Computed values

r2SCAN gives Ba2CdSeO6 in #225 a computed E_gap of 0.57 eV. PBEsol predicts that BeCd3S3Se in P3m1 (at 1 GPa) has a computed E_gap of 0.95 eV. DD-r²SCANH predicts that cadmium diphosphide in #98 has a computed E_gap of 1.40 eV. In experiments on CdP2 (P43212), the band gap is 2.02 eV (single crystal, 293 K). vdW-DF-cx gives HgGa2SeTe3 in #1 a computed E_gap of 0.75 eV. HSE06+D3 gives Mo2WSe6 in #8 (at 1 GPa) a computed E_gap of 1.42 eV. r²SCAN+rVV10+SOC gives Rh4Sn3Pb5 in P-43m (-1.2% uniaxial strain along [110]) a computed E_gap of 0.00 eV. HSE06 predicts that zinc telluride in #186 has a computed E_gap of 2.17 eV. In experiments on ZnTe (cubic, F-43m), the band gap is 2.26 eV (300 K). WC predicts that RbNbSe3 in #36 (-1% biaxial strain in the (001) plane) has a computed E_gap of 0.00 eV. HSE06 predicts that In3GaAs4 in #115 (+0.75% biaxial strain in the (110) plane) has a computed E_gap of 0.46 eV. As measured, unstrained In3GaAs4 (alloy, F-43m) has a band gap of 0.57 eV (13 K, photoluminescence). DD-RSH-CAM predicts that Ba2BiTaO6 in #12 (+1% biaxial strain in the (100) plane) has a computed E_gap of 4.25 eV. Experiment gives Ba2BiTaO6 (R-3) a band gap of 3.2 eV (film, 40 nm, optical absorption). HSE06 gives Ge2SnS2Te in P3m1 a computed E_gap of 0.56 eV. HSE06 predicts that calcite-type magnesium carbonate has a computed E_gap of 7.12 eV. HSE06 predicts that HgHfBr6 in R-3 has a computed E_gap of 2.50 eV. HSE06 predicts that Sc4Au3In in #166 (at 1.5 GPa) has a computed E_gap of 0.00 eV. LDA predicts that Sc2ZrInO in #123 has a computed E_gap of 0.00 eV. r²SCAN+SOC gives TaNbTe2 in P-62m a computed E_gap of 0.00 eV.